B8 BaO by DFT (LDA) -> calculated electronic band gap 2.31 eV; vs lab value: BaO (NaCl structure, Fm-3m): band gap 3.98 eV (2 K, direct, at X)
1T-HfSe2 [P-3m1], -1% uniaxial strain along [0001] by rev-vdW-DF2 -> average volume per atom 24.7 Å3/atom
In4S3Se [Cm, #8] by HSE06+D3(BJ) -> electron effective mass 0.16 m_e
Al4As2NSb [I-4, #82] by DFT-r2SCAN (remark: without LO-TO splitting) -> highest-frequency Γ mode without LO–TO splitting 558 1/cm
CdCu3Pd2 [P4/mmm, #123] by DFT-r2SCAN -> mass per unit volume 10.21 g/cm³, average distance from each atom to its closest neighbor 2.607 Å, a-axis lattice constant 3.123 Å, c-axis length 8.601 Å, ⟨dNN⟩ (Cd site, 14-fold coordination) 2.856 Å
BiNbO4 [P2/c] by DFT-HSE06 -> calculated minimum direct band gap 3.345 eV; vs lab value: BiNbO4 (P-1): optical gap 3.36 eV (at an unstated temperature, by diffuse reflectance, on a polycrystal)
NaSr2CsCl6 [R3] by DFT-PBEsol -> elastic tensor component C33 26.85 GPa, elastic tensor component C44 9.30 GPa, ν (Hill average) 0.344, vL (polycrystal) 3.281 km s⁻¹, S-wave velocity of the polycrystalline material 1.599 km s⁻¹, ΘD (elastic) 168.2 K
orthorhombic perovskite GaLaO3, +1.5% biaxial strain in (001), no Poisson relaxation by optB86b-vdW -> calculated electronic band gap 3.40 eV; vs lab value: unstrained GaLaO3 (orthorhombic perovskite, Pnma): band gap 4.4 eV
GeP2Pb [I-42d, #122], keeping the CdGeP2 lattice by DFT-PBEsol -> near-Fermi-level density of states (DOS, window half-width ≈ 0.2 eV) 0.378 states/eV per atom
CNZr2 [P3m1, #156] by DFT-r2SCAN -> ρ(300 K) 19.3 micro-ohm cm
CF5NS2 [P-1, #2], pressure: 4 GPa by MACE-MPA-0+D3(BJ) (machine-learned potential) -> lowest optical phonon frequency at Γ (imaginary shown as negative) 64.55 1/cm
AgAuSn8 [C222], +1% biaxial strain in the (100) plane by DFT-r2SCAN -> average volume per atom 25.9 Å3/atom